Q: What does OFR2 give for ZrC in No. 191?
A: The near-Fermi-level density of states (DOS, window half-width ≈ 0.2 eV) is 0.466 states/eV per atom.

Task: estimate the optB88-vdW result for SrCa₂As₂ in No. 164.
Answer: V/N 30.5 Å3/atom

Task: estimate the HSE result for Cu₂ZnSiS₂Se₂ in No. 42.
Answer: theoretical electronic band gap 1.97 eV

Q: What does B1WC give for GeSiO₄ in No. 13?
A: The theoretical electronic band gap is 5.13 eV.

Q: What does GGA-PBEsol give for Sr₃GeO₄ in No. 38?
A: The theoretical lowest direct bandgap is 2.044 eV.

Task: estimate the GGA-PBEsol result for Ba₂HfZrAu₄Ga₄ in No. 44.
Answer: bulk elastic modulus 81 GPa

Q: What does rVV10 give for AuAsO₄ in No. 15 (lattice fixed to that of AuPO₄) (remark: doubtful: it relaxed to a cell whose proportions differ from the given one's by over 8%)?
A: The theoretical lowest direct bandgap is 2.013 eV.

Task: estimate the r²SCAN result for L12 YPd3 in Pm-3m.
Answer: V/N 17.2 Å3/atom
In the lab, YPd3 (Pm-3m) shows a volume of 16.74 Å³/atom (diffraction).